Compound & Symmetry & Case & expt. & Functional & Remark & Result \\
\hline
2H-Si0.5Ge0.5 & - & +2.4% biaxial strain in the (11-20) plane & - & GW (G0W0 from LDA) & doubtful: the step to a band edge, which was taken from another method's bands, may not hold here & calculated direct band gap 0.653 eV \\
SnPbGe2 & R3m & - & - & PET-OMAD-S (machine-learned potential) & - & mean atomic volume 30.1 Å^3/atom \\
ordered Al0.5Ga0.5As & No. 8 & - & - & PBEsol & - & mean atomic volume 22.8 Å^3/atom \\
Mg-Pd-Al compound Mg2PdAl & No. 216 & - & - & PBEsol & - & mean atomic volume 16.4 Å^3/atom \\
trigonal tellurium & - & +1.5% biaxial strain in the (10-10) plane & unstrained Te (P3121): highest zone-centre phonon 141.2 cm⁻¹ (powder, Raman) & PET-OMAD-S (machine-learned potential) & without LO-TO splitting & maximum zone-center phonon frequency (no LO-TO splitting) 114 cm-1 \\
B2NP & No. 156 & +2% biaxial strain in the (11-20) plane, other dimensions held & - & GW (G0W0 from PBE) & - & calculated direct band gap 1.603 eV \\
MnFeBr4 & - & sheet, +4% uniaxial strain in its plane, at right angles to a shortest lattice vector & - & RPBE & - & work function φ 4.88 eV \\
La4Pb3 & I-43d & - & a = 9.819 Å (diffraction) & PBEsol & - & density ρ 8.401 g cm⁻³; average nearest-neighbour interatomic distance 3.250 Å; a-axis lattice constant 9.764 Å; ⟨d⟩ from the Pb site to its 8 NNs 3.383 Å \\